SevenNet-l3i5 (machine-learned potential) run on RbKNaAs (P63mc) finished: V/N = 35.4 A^3/atom
PET-OMat-S (machine-learned potential) run on Co3 Nb1 Si5 (I4̄m2) finished: lowest optical-branch frequency at the BZ center (negative for an imaginary mode) = 106.8 1/cm
DFT (PBEsol) run on Co2 Fe1 In2 Ir2 Mn1 (P4̄m2), ordered, space group P4̄m2, 33% unlike pairs finished: DOS within ~0.4 eV of EF = 0.580 states/eV per atom, spin polarization near the Fermi level = 12.80 %, max. atomic spin moment ms = 3.024 μB, E_rel (reference: P4̄m2 ordering, 100% unlike pairs) = -25.79 meV per atom
r2SCAN+D3(BJ) run on C7H9NO6S (P-1), at 1.5 GPa finished: calculated electronic band gap = 3.31 eV
HSE06 hybrid DFT run on Br1 Cl1 Cs1 O8 Rb1 (R3m) finished: strong-absorption onset (α = 10 μm⁻¹) = 7.442 eV, reflectance R at λ = 589 nm = 4.418 %, index of refraction at 589 nm = 1.532, optical constant k at λ = 589 nm = 0.000, index of refraction at 193 nm = 1.710, optical constant k at λ = 193 nm = 0.006
rVV10 run on RhC₆N₆H₃ (P3̄1m), -2.4% isotropic strain within the (0001) plane (remark: doubtful) finished: mh* (harmonic average over directions) = 2.966 mₑ
r2SCAN meta-GGA run on Co2Pt2Ni3Al7 (P4/mmm), on the lattice of Ir2Pt2Ni3Al7 finished: single-crystal elastic constant C33 = 175.4 GPa, single-crystal elastic constant C44 = 100.6 GPa, Poisson's ratio (Voigt–Reuss–Hill average) = 0.330, polycrystalline P-wave velocity = 5.364 km/s, polycrystalline transverse sound velocity = 2.705 km/s, ΘD (elastic) = 383.9 K
WC run on C1 Cl6 Sr6 Te1 (P4/mmm) finished: bulk modulus = 35 GPa
HSE06+D3(BJ) run on Hf3 Te2 (I4/mmm), under biaxial strain of +2.4% in the (001) plane, other dimensions fixed finished: DOS within ~0.2 eV of EF = 0.342 states/eV per atom, strain energy per atom = 22.63 meV per atom, average of the two in-plane principal stresses (tension taken as positive) = 6.112 GPa
HSE06 hybrid DFT run on Ruddlesden-Popper Ba2ZrO4 (I4/mmm), +3% uniaxial strain along [001] finished: V/N = 17.1 A^3/atom [measured: unstrained Ba2ZrO4 (I4/mmm): volume = 17.16 Å³/atom (diffraction)]
SG4 run on Cd4 Hg1 Te6 Zn1 (P3m1) finished: ΘD (elastic) = 155.9 K
HSE06 hybrid DFT run on Au7 Mn2 (P3̄1m) (remark: not the ground state) finished: magnetic moment per atom = 1.02 μB/atom
PBEsol+DMFT run on C4 N4 Ni1 Zn1 (P4₂/mcm) finished: maximum PM-phase persistent d-shell moment = 0.009 μB, largest instantaneous d-shell magnetic moment = 0.914 μB
DFT-LDA run on CdI2-type SiS₂ (P3̄m1) finished: V/N = 17.5 A^3/atom [measured: SiS2 (I-42d): volume = 21.34 Å³/atom (diffraction)]
DFT-LDA run on Hf2 O8 Ti1 W1 (C222) (remark: doubtful: it includes the strain energy of another functional's geometry) finished: ΔEf = -3.38 eV atom⁻¹
rSCAN run on ordered Cs₀.₅K₂.₅Sb (P3m1) finished: calculated smallest direct gap = 0.689 eV
r2SCAN meta-GGA run on Al3 Pd2 Sc1 (P6/mmm) finished: ΔEf = -0.82 eV atom⁻¹
DFT (PBEsol) run on Mn1 Na2 S2 (Ibam) (remark: not the ground state) finished: bulk modulus = 33 GPa
HISS run on Ga1 O1 Sc3 (Pm3̄m) finished: calculated electronic band gap = 0.00 eV
r2SCAN meta-GGA run on Ni1 Ta3 (Pm3̄n), cell parameters taken from Ta₃Ru finished: bulk modulus = 181 GPa
r2SCAN-L run on As2 Ba1 O8 V1 (C2/m), under 15 GPa finished: magnetic moment per atom = 0.08 μB/atom
DFT (PBEsol) run on Ag1 Eu1 F1 S1 (P4/nmm) finished: calculated density = 7.404 g/cm3, nearest-neighbor distance averaged over all atoms = 2.573 Å, unit-cell parameter a = 3.956 Å, unit cell dimension c = 8.910 Å, mean bond length between the S site and its 4 nearest neighbours = 2.682 Å
HSE06+D3 run on C₆H₄Br₂S (P2₁/c) finished: min. C–1NN distance = 1.079 Å, maximum distance from C to its first-shell neighbors = 1.438 Å
DFT (PBEsol) run on D019 Ti3In (P63/mmc), +1% uniaxial strain along [1-100] finished: V/N = 17.5 A^3/atom